DFT results

Crystal  Symmetry  Case  Method  Remark  Result  experiment
HfGaGe  Cmcm  -  r2SCAN meta-GGA  -  V/N 17.6 Å3/atom  -
Ca2AsBr  R-3m, #166  (0001) facet  r2SCAN+rVV10  may be polar  E_surf 0.92 J/m2  -
HgAs2  P-3m1, #164  -  r2SCAN meta-GGA  -  EPC constant λ at an n-type doping level of 0.1 electrons/atom (r2SCAN) 1.11; ω_log (r2SCAN, electron doping of 0.1 e/atom) 4.6 meV; anisotropic Tc at a doping of 0.1 electrons per atom (r2SCAN) 4.1 K; r2SCAN superconducting transition temperature at a doping of 0.1 electrons per atom 4.0 K  -
TiS2  P-3m1, #164  -  HSE06 hybrid DFT  -  calculated energy band gap 0.71 eV  band gap 0.3 eV (give or take 0.1, an indirect gap, at an unstated temperature, by angle-resolved photoemission, on a nearly stoichiometric sample)
Ba4Sn2Bi5  P2/m, #10  -  r2SCAN meta-GGA  -  ΔHf -0.80 eV per atom  -
AgIn5Te8  P-42m, #111  -  HSE06 hybrid DFT  -  calculated smallest direct gap 1.09 eV  AgIn5Te8 (alloy, I-42m): band gap 0.99 eV (UV-vis absorption)
CaLa2Sb2  I4/mmm, #139  -  r2SCAN+rVV10  -  modulus of rigidity 23 GPa; Young's modulus 59 GPa  -
Zr4GeTe3  Pm-3m, #221  -  r2SCAN meta-GGA  -  theoretical density 7.09 g cm⁻³; energy above the lowest-energy combination of other phases 366 meV/atom; E_coh per atom 4.83 eV per atom; density of states at the Fermi level 0.73 per eV per atom  -